compound  symmetry  system  method  remark  result  experiment
Mg4GeSiO8  P3m1  neutral Ge on the Mg site (site 1 of 2), 28-atom simulation cell  HSE06@PBE  -  calculated widest band gap in the vicinity of the Fermi level 3.257 eV; calculated E_LUMO − E_HOMO 3.257 eV  -
beta-bismuth tetratitanate  -  substitutional Pb on the Bi site, 1 of 4 replaced  DFT (PBE)  -  calculated widest band gap in the vicinity of the Fermi level 1.935 eV; calculated E_LUMO − E_HOMO 0.000 eV  undoped Bi2Ti4O11 (monoclinic, C2/c): optical gap 3.24 eV (powder, UV-Vis diffuse reflectance)
half-Heusler PtScSb  -  neutral Sc on the Sb site, 24-atom simulation cell  DFT (r2SCAN)  -  calculated widest band gap in the vicinity of the Fermi level 0.666 eV; calculated E_LUMO − E_HOMO 0.000 eV  -
Pb2ZrTiO6  Pmm2  Sb substituting for Pb, 1 in 8  HSEsol  doubtful: the moment doesn't fit the electron count, so bands are partly filled on this k-mesh  calculated widest band gap in the vicinity of the Fermi level 3.071 eV; calculated E_LUMO − E_HOMO 0.000 eV; total spin magnetic moment of the cell 0.750 μ_B; maximum site-projected spin moment 0.177 μ_B  -
Al4GaInN6  P3m1  neutral In on the Al site (site 1 of 4), 36-atom simulation cell  HSE06@PBE  doubtful  calculated widest band gap in the vicinity of the Fermi level 2.667 eV  -
Zn3HgS3Se  P3m1  -  DFT (PBEsol)  -  calculated widest band gap in the vicinity of the Fermi level 0.795 eV; calculated E_LUMO − E_HOMO 0.795 eV  -
Al4P3As  Pm  -  PBE0@PBE  -  calculated widest band gap in the vicinity of the Fermi level 3.083 eV; calculated E_LUMO − E_HOMO 3.083 eV  -
Al4GaP5  I-4  neutral vacant P site (next to 4 Al), 30-atom simulation cell  PBE0  doubtful: the moment doesn't fit the electron count, so bands are partly filled on this k-mesh  calculated widest band gap in the vicinity of the Fermi level 1.234 eV; calculated E_LUMO − E_HOMO 0.000 eV; total spin magnetic moment of the cell 0.750 μ_B; maximum site-projected spin moment 0.032 μ_B  -
GeSi2N4  Pm  neutral N vacancy (site 2 of 8), 28-atom cell  hybrid DFT (HSE06)  -  calculated widest band gap in the vicinity of the Fermi level 1.658 eV; calculated E_LUMO − E_HOMO 1.129 eV; total spin magnetic moment of the cell 1 μ_B; maximum site-projected spin moment 0.203 μ_B  -
AlP  Pa-3  neutral Al vacancy, 32-atom cell  DFT (PBEsol)  -  calculated widest band gap in the vicinity of the Fermi level 0.314 eV; calculated E_LUMO − E_HOMO 0.000 eV  undoped AlP (F-43m): band gap 2.5 eV (4 K, excitonic edge of the indirect gap)
ZnMgGe2O6  R3  -  HSE06@PBE  -  calculated widest band gap in the vicinity of the Fermi level 4.882 eV; calculated E_LUMO − E_HOMO 4.882 eV  -
ScGaAl2N4  Pm  neutral N interstitial, 32-atom cell  r²SCAN+D3(BJ)-ATM  -  calculated widest band gap in the vicinity of the Fermi level 1.726 eV; calculated E_LUMO − E_HOMO 0.861 eV  -